Within r2SCAN, the calcium magnesium titanium nitride Ca$_{3}$MgTiN$_{4}$ (space group P$\bar{1}$) is found to have a computed VBM–CBM gap of 2.4 eV.
C$_{4}$N$_{4}$PtZn (space group P4$_{2}$/mcm) was studied in HSE06, where its computed VBM–CBM gap equals 5.5 eV.
Within HSE06, BaH$_{2}$Se$_{2}$ (space group Pnma) is found to have a computed VBM–CBM gap of 3.8 eV.
In the lab, Bi2OS2 (tetragonal layered, CeOBiS2 type, P4/nmm) shows a band gap of 0.99 eV (powder, diffuse reflectance). Bi$_{2}$OS$_{2}$ (space group C2/m) was studied in r²SCAN+D4, where its computed VBM–CBM gap equals 1.6 eV.
In the lab, AgFeSe2 (I-42d) shows a band gap of 0.23 eV (chalcopyrite). Within HSE06, chalcopyrite AgFeSe$_{2}$ is found to have a computed VBM–CBM gap of 1.7 eV.
Within r2SCAN, the barium palladium antimonide BaPd$_{2}$Sb$_{2}$ (space group I4/mmm) is found to have a computed VBM–CBM gap of 0.0 eV.
Within r²SCAN+rVV10, BaThO3 (space group Imma) is found to have a computed VBM–CBM gap of 4.2 eV.
SbNS2F6 (space group C2/m) was studied in HSE06, where its computed VBM–CBM gap equals 3.5 eV.